SevenNet-0 (machine-learned potential) run on YLuSi2O7 in C2, monoclinic finished: formation enthalpy = -3.29 eV/atom
revPBE run on rock-salt LuTe in Fm-3m finished: density of states N(E) averaged over approximately EF ± 0.2 eV = 0.600 states/eV per atom, ⟨vF⟩ = 7.608 10⁵ m/s
RPBE run on MnBiAlTe4, two-dimensional structure finished: net magnetization = 0.71 μB per atom
DFT (r2SCAN) run on ordered PtPdGe0.5Si1.5 in Pm, monoclinic, uniaxial strain ∥ [001]: -3% finished: density of states N(E) averaged over approximately EF ± 0.4 eV = 0.231 states/eV per atom, E_strained − E_unstrained = 7.736 meV per atom, uniaxial stress (+ tensile, − compressive) = -5.161 GPa
DFT (r2SCAN) run on Sn6PbSi3 in Cm, monoclinic, -4.5% [100] uniaxial strain, lateral dimensions fixed finished: average nearest-neighbor distance ⟨dNN⟩ = 2.553 angstrom, smallest first-neighbour distance of lead = 2.669 angstrom, longest Pb bond length in the first coordination shell = 2.869 angstrom
DFT (PBE) run on NaY3S3TeSe in P-6 finished: theoretical bandgap = 1.42 eV
SevenNet-l3i5 (machine-learned potential) run on LaLuO2S in P3m1, trigonal, biaxially strained by -1.5% in the (0001) plane finished: cell volume per atom = 21.2 A^3/atom
DFT (PBE) run on HfSnSi2O8 in I-4m2, tetragonal finished: formation enthalpy = -2.64 eV/atom
MACE-MPA-0 (machine-learned potential) run on Ca2TiSnO6 in P4/mmm, tetragonal (remark: without LO-TO splitting) finished: highest-frequency Γ mode without LO–TO splitting = 792 cm^-1
DFT (PBEsol) run on ordered NiGe0.25Si0.75 in R3, rhombohedral finished: cell volume per atom = 11.5 A^3/atom
DFT (PBEsol) run on ZrSnTe4, sheet finished: formation enthalpy = -0.41 eV/atom
revPBE run on MoTa2VO8 in Cm, monoclinic, +1% (001) biaxial strain, out-of-plane dimension fixed finished: net magnetization = 0.25 μB per atom
PET-OMat-S (machine-learned potential) run on β-cobalt, -1.5% [110] uniaxial strain, lateral dimensions fixed finished: E_strained − E_unstrained = 2.637 meV per atom, uniaxial stress (+ tensile, − compressive) = -5.191 GPa
DFT (LDA) run on VMoSe4 in P-6m2, at 6 GPa finished: net magnetization = 0.00 μB per atom
HSE06@PBE run on cubic germanium telluride finished: theoretical bandgap = 0.35 eV [measured: GeTe (distorted rock salt, R3m): band gap 0.6 eV]
DFT (PBEsol) run on TaHfC2 in P4/mmm, tetragonal finished: theoretical bandgap = 0.00 eV
DFT (PBE) run on ZrSi3Ge4 in P3m1, trigonal finished: cell volume per atom = 23.6 A^3/atom
PET-OMat-S (machine-learned potential) run on Ge2BiSbTeSe4 in Cm, -1.2% biaxial strain in the (100) plane finished: cell volume per atom = 29.1 A^3/atom
DFT (PBEsol) run on KLaTi2O6 in Pmm2, orthorhombic, +3.6% shear deformation between [001] and [010] finished: E_strained − E_unstrained = 4.762 meV per atom, τ = 3.596 GPa
DFT (PBEsol) run on indium arsenide (InAs), biaxially strained by +1.2% in the (111) plane finished: cell volume per atom = 28.7 A^3/atom [measured: unstrained InAs (F-43m): volume 27.79 Å³/atom (diffraction)]
PBE+D3(BJ) run on SbNbAs2F2 in P-6m2, hexagonal finished: formation enthalpy = -0.80 eV/atom
TPSS run on Ag2Cu3InSn2 in Pm, monoclinic, biaxially strained by +2% in the (100) plane finished: density of states N(E) averaged over approximately EF ± 0.2 eV = 0.329 states/eV per atom
SevenNet-0 (machine-learned potential) run on ordered MgGe0.5Si0.5O3 in R3, rhombohedral finished: G_Hill = 93.68 GPa, Hill-averaged Young's modulus = 238.7 GPa, stiffness matrix element C11 = 357.5 GPa, stiffness matrix element C12 = 140.3 GPa, stiffness matrix element C13 = 78.93 GPa, stiffness matrix element C33 = 293.7 GPa
PBE+U run on NiVOF5 in P32 finished: length of lattice vector a = 5.215 angstrom, c lattice constant = 13.39 angstrom